compound & space group & system & method & remark & cell volume per atom [Å³ per atom] & observed \\
\hline
Al$_{4}$Hf$_{2}$Zr & I4/mmm & - & AM05 & - & 19 & - \\
Ta2GaC MAX phase & P63/mmc & at 4 GPa & SG4 & - & 14 & - \\
AgAl$_{2}$LiSe$_{8}$Sn$_{2}$ & Imm2 & - & GGA-PBEsol & - & 23 & - \\
AuCl3 & P21/c & at 0.5 GPa & HSE06+D3 & - & 27 & AuCl3 (P21/c) at ambient pressure: volume = 26.81 Å³/atom (diffraction) \\
NSiY$_{3}$ & Cmcm & +0.5% biaxial strain in the (001) plane & r²SCAN & - & 21 & - \\
CoFe$_{2}$Ni$_{3}$Pt$_{2}$ & Pmmm & - & GGA-PBEsol & - & 12 & - \\
C$_{6}$H$_{10}$Cl$_{4}$N$_{4}$Sn & P-1 & at 4 GPa & r2SCAN+D3(BJ)-ATM & - & 11 & - \\
CdPbS$_{2}$ & P4/mmm & - & PET-MAD-S 1.6 (machine-learned potential) & - & 24 & - \\
Al$_{6}$CoCu & P-6m2 & - & PET-OMat-S (machine-learned potential) & - & 15 & - \\
BaSF & C2/m & - & PET-MAD-S 1.6 (machine-learned potential) & - & 23 & volume = 22.68 Å³/atom (293 K, diffraction) \\
C$_{4}$OS$_{5}$ & Pc & - & r2SCAN+D4 & - & 18 & volume = 18.66 Å³/atom (294 K, diffraction) \\
lanthanum yttrium oxide & R-3 & - & SCAN & - & 16 & - \\
Y2AuPd3 & P4mm & - & PET-OMat-S (machine-learned potential) & - & 20 & - \\
Li$_{2}$LuNaP$_{2}$ & P-3m1 & - & HSE & - & 17 & - \\
Ge$_{2}$TiZr$_{2}$ & P4/mbm & - & GGA-PBEsol & - & 18 & - \\
C$_{16}$H$_{10}$ZnN$_{4}$O$_{2}$ & P-1 & - & PET-OMAD-S+D3(BJ) (machine-learned potential) & doubtful: it relaxed to a cell whose proportions differ from the given one's by over 8% & 10 & - \\